First-principles data

crystal  symmetry  case  functional  remark  result  measured
TlIn3Sb4  P3m1  -  SevenNet-0 (machine-learned potential)  without LO-TO splitting  ω_max(Γ) 160 cm⁻¹  -
KScHf2O6  Amm2  -  LAK  -  volume 13.9 Å^3/atom  -
Li2TaNbS6  R-3  -  SevenNet-l3i5 (machine-learned potential)  -  elastic stiffness c44 39.42 GPa; νH 0.268; aggregate compressional wave velocity VP 4.815 km s⁻¹; S-wave velocity of the polycrystalline material 2.711 km s⁻¹; elastic-constant Debye temperature TD 336.0 K  -
hcp Ag  -  -1.5% (0001) biaxial strain  DFT-LDA  -  computed Eg 0.00 eV  unstrained Ag (Fm-3m): band gap 0 eV (a metal, no gap)
ZrSeN2S  I-4m2  -  DFT-LDA  -  volume 15.4 Å^3/atom  -
WS2  P63/mmc  +3% uniaxial deformation along [1-100]  DFT-LDA  -  volume 17.2 Å^3/atom  unstrained WS2 (P63/mmc): volume 17.68 Å³/atom (diffraction)
CdI2-type SnSe2  -  +1.5% uniaxial deformation along [11-20]  HSE06@PBE  -  computed Eg 0.78 eV  unstrained SnSe2 (P-3m1): band gap 1.0 eV
Ag2B  P42/mnm  -  SCAN  doubtful: it includes the strain energy of another functional's geometry  formation energy from the elements 0.81 eV/atom  -
P2O5  Fdd2  -  DFT (PBEsol)  doubtful  harmonic mean of the directional hole effective masses 5.635 mₑ  -
HfSnS4  P-3m1  at the lattice parameters of HfSnSe4  PBE+D3(BJ)  -  G_VRH 15.92 GPa; E_VRH 35.91 GPa; elastic stiffness c11 98.92 GPa; elastic stiffness c12 14.99 GPa; elastic stiffness c13 -1.20 GPa  -
MnBr2  C2/m  sheared by +4.5% between the [010] and [001] axes  DFT-LDA  -  net spin moment 0.00 μB/atom  -
LiZnC12  P6/mmm  -0.8% (11-20) biaxial strain  MACE-MPA-0 (machine-learned potential)  doubtful: it relaxed to a cell whose proportions differ from the given one's by over 8%  volume 11.8 Å^3/atom  -